We ran SCAN on NaSbSeTe [R3m] (remark: doubtful: it includes the strain energy of another functional's geometry) and found that its formation energy from the elements is -0.59 eV atom⁻¹.
When the (0 1 0) facet of ordered Ga1.5Al0.5NP [Cm] (8.8 Å film) is calculated with r2SCAN, the mean NN distance is 2.005 Å, the film thickness t from the outermost nuclear positions is 7.854 Å and the minimum nearest-neighbour distance is 1.790 Å.
When CaZn2AsBi [P3m1] is calculated with PBE, the a is 4.403 Å, the length of lattice vector c is 7.368 Å, the crystal density is 6.104 g/cm3, the mean NN distance is 2.731 Å and the average bond length from Bi to its 4 closest atoms is 2.774 Å.
We ran LDA on HfTaNbC3 [I4mm] and found that its DOS near E_F (about ±0.4 eV) is 0.321 states/eV per atom.
When the (0 1 0) facet of MnWSi2 [Amm2] (4.5 Å film) is calculated with PBEsol (remark: doubtful), the work function Φ is 4.44 eV.
When ScIn2Cu3O6 [C2/m] is calculated with MACE-MPA-0+D3(BJ) (machine-learned potential), the G_H is 33.11 GPa, the isotropic Young's modulus in the Voigt–Reuss–Hill (VRH) scheme is 91.41 GPa, the max. Γ phonon freq. (computed cell) is 633.8 cm^-1, the excess enthalpy over a mechanical mixture of R-3m ScCuO2 and R-3m InCuO2 is 23.15 meV/atom, the ν_H is 0.380 and the aggregate compressional wave velocity V_P is 5.498 km s⁻¹.
When a (100) surface slab of NbSiAs (about 10 Å thick, with Ge for the outermost As) is calculated with PBEsol, the DOS near E_F (about ±0.2 eV) is 0.552 states/eV per atom.
When neutral antisite Pd on the In sublattice in Pd2InSb [P4/mmm] (32-atom cell, from the pure elements) is calculated with PBEsol, the E_form is 0.13 eV.
When Hf2SnS6 [C2/m] is calculated with PBE+D3(BJ) (remark: doubtful), the m_e* is 0.62 m_e.
When ordered ZnSn0.5Si0.5N2 [Pc] is calculated with PET-OMAD-S (machine-learned potential), the atomic volume is 11.8 Å^3/atom.
We ran MACE-MPA-0 (machine-learned potential) on a neutral missing Ba atom in barium zirconate [I4/mcm] (30-atom cell, from the pure elements) and found that its E_form is 7.96 eV.
When a neutral missing Ge atom in ordered ZrGe0.5Si0.5S [P-4m2] (24-atom cell, from the pure elements) is calculated with WC (remark: doubtful: it includes the strain energy of another functional's geometry), the E_form is 2.04 eV.
When LaFeSi (P4/nmm) is measured, a = 4.11, c = 7.16 Å (tetragonal layered 111-type, powder X-ray diffraction). We ran PBEsol on LaFeSi [P4/nmm] and found that its a is 4.046 Å and its length of lattice vector c is 7.033 Å.
When substitutional Ge on the Ru site in ordered Ta1.5Nb1.5RuC2 [P-3m1] (16.7% Ge) is calculated with PBE, the DOS near E_F (about ±0.4 eV) is 0.517 states/eV per atom.
When an atomically thin sheet of ScHO2 [Cmc21] (2 layers) is calculated with rev-vdW-DF2, the cleavage energy E_cl is 0.80 J/m^2.
When a neutral missing K atom (site 1 of 2) in K3TaNb2O9 [Amm2] (30-atom cell) is calculated with r2SCAN (remark: doubtful: the moment doesn't fit the electron count, so bands are partly filled on this k-mesh), the total spin magnetic moment of the cell is 0.519 μ_B and the maximum local spin moment is 0.040 μ_B.
We ran PBEsol on substitutional Zn on the Ni site in Fe2Ni [Immm] (1 in 9) and found that its substitution energy E_sub is 0.11 eV.
When the (11-20) facet of AlZr [P-6m2] (9.2 Å film) is calculated with PBE, the DOS near E_F (about ±0.2 eV) is 0.801 states/eV per atom.
We ran AM05 on S substituting for C in Si3C [R-3m] (1 in 8) and found that its DOS near E_F (about ±0.4 eV) is 0.122 states/eV per atom.
We ran PBEsol on a neutral missing Ge atom (site 2 of 2) in Ge3As4 [P31c] (28-atom cell) and found that its mean radial displacement of the defect's first coordination shell (positive outward) is -0.622 Å and its max. displacement of host atoms is 2.235 Å.
When a neutral H interstitial defect in chalcopyrite beryllium silicon nitride (32-atom cell, from the pure elements) is calculated with r2SCAN, the E_form is 3.63 eV.
When the (10-11) facet of AlCu [R-3m] (4.8 Å film) is calculated with PBE, the mean NN distance is 2.467 Å, the film thickness t from the outermost nuclear positions is 3.465 Å and the minimum nearest-neighbour distance is 2.462 Å.
Experimentally, bulk ZnS (sphalerite, F-43m) has a band gap of 3.6 eV. When the (11-20) facet of 9R-zinc sulphide (7.5 Å film) is calculated with HSE06, the theoretical direct gap E_g,dir is 4.022 eV.
Experiment gives undoped MgZn3Te4 (alloy, F-43m) a band gap of 2.4 eV (UV-vis-NIR transmittance). When a neutral Zn-on-Mg antisite in MgZn3Te4 [P-43m] (32-atom cell) is calculated with PBE, the theoretical widest DOS gap near the Fermi level E_F is 1.159 eV and the theoretical HOMO-LUMO gap is 1.159 eV.
We ran PW91 on the (110) surface of Ge [Ia-3] (9.8 Å film, hydrogen-capped) and found that its DOS near E_F (about ±0.2 eV) is 0.024 states/eV per atom.
When a (001) surface slab of Co2CuAl (about 8 Å thick (on the ordered crystal's own axes)) is calculated with r2SCAN, the DOS near E_F (about ±0.2 eV) is 0.584 states/eV per atom, the degree of spin polarisation around E_F is -38.81 % and the maximum local spin moment is 1.863 μ_B.
As measured, ScNiSb (F-43m) has a = 6.065 Å (MgAgAs type (half-Heusler)). We ran PBEsol on half-Heusler ScNiSb and found that its a is 6.031 Å, its crystal density is 6.824 g/cm3, its mean NN distance is 2.612 Å and its minimum nearest-neighbour distance is 2.612 Å.
We ran PBEsol on TiV2Fe3 [P-3m1] and found that its directionally averaged resistivity–mean free path product is 8.284 10⁻¹⁶ Ω m², its basal-plane ρλ is 8.597 10⁻¹⁶ Ω m², its out-of-plane (c-axis) ρλ product is 7.723 10⁻¹⁶ Ω m² and its excess enthalpy over a mechanical mixture of Pm-3m TiFe and Pm-3m VFe is 12.69 meV/atom.
We ran r2SCAN on ordered Sn0.5Ge0.5SSe [Pm] (remark: doubtful: it includes the strain energy of another functional's geometry) and found that its formation energy from the elements is -0.29 eV atom⁻¹.
When a neutral missing S atom in tungsten disulfide [P63/mmc] (24-atom cell, S-rich) is calculated with PBE (remark: doubtful: it includes the strain energy of another functional's geometry), the E_form is 2.94 eV.
When an atomically thin sheet of ordered Sn0.5Ge0.5Se0.5Te0.5 [Pmc21] (2 layers) is calculated with LDA (remark: doubtful), the electron affinity χ is 3.93 eV.
We ran MACE-MPA-0 (machine-learned potential) on the (10-10) facet of PdNi2 [P-3m1] (11.4 Å film) and found that its surface formation energy is 1.82 J/m^2.